At the r²SCAN level, KLi2InF6 (space group R-3, rhombohedral) shows a volume per atom of 15 Å³/atom. According to optPBE-vdW, MnP-type PdSi (space group Pnma, orthorhombic) (at p = 1.5 GPa) has a volume per atom of 15 Å³/atom. Measurements on PdSi (Pnma) at ambient pressure find a volume of 14.51 Å³/atom (diffraction). At the GGA-PBEsol level, Pt7Ni3 (space group C2/m, monoclinic) (spins antiparallel between neighbouring (010) planes) shows a volume per atom of 14 Å³/atom. At the LDA level, NOBr (space group Pnma, orthorhombic) shows a volume per atom of 17 Å³/atom. According to GFN1-xTB (tight binding), BAl3P3As (space group P3m1, trigonal) has a volume per atom of 19 Å³/atom. According to SCAN, CsKSe (space group P4/nmm, tetragonal) has a volume per atom of 40 Å³/atom. According to r²SCAN+D3(BJ), ZrTi4Te10 (space group P-3m1) has a volume per atom of 28 Å³/atom. At the PET-OMat-S (machine-learned potential) level, Fe10CoPd (space group C2/m) shows a volume per atom of 12 Å³/atom. At the r²SCAN level, In3Al2Sb4As (space group Imm2) shows a volume per atom of 31 Å³/atom. According to GGA-PBEsol, WPd6Au2 (space group C2/m, monoclinic) has a volume per atom of 15 Å³/atom. At the r²SCAN level, VMo2 (space group I4/mmm) shows a volume per atom of 15 Å³/atom. At the SCAN+rVV10 level, Ba2CaOsO6 (space group I4/m, tetragonal) (remark: not the ground state) shows a volume per atom of 15 Å³/atom. As measured, Ba2CaOsO6 (Fm-3m) has a volume of 14.60 Å³/atom (diffraction). At the HSE06+D3(BJ) level, C4H5N3O5 (space group P-1, triclinic) shows a volume per atom of 10 Å³/atom. As measured, C4H5N3O5 (P-1) has a volume of 9.84 Å³/atom (170 K, diffraction). According to GGA-PBEsol, Au6Al (space group R-3, rhombohedral) (at p = 5 GPa) has a volume per atom of 17 Å³/atom. According to GGA-PBEsol, WCo4Au4 (space group Cm, monoclinic) has a volume per atom of 14 Å³/atom. According to GGA-PBEsol, BeHg3S4 (space group P-43m, cubic) (under biaxial strain of +1.2% in the (001) plane) has a volume per atom of 22 Å³/atom.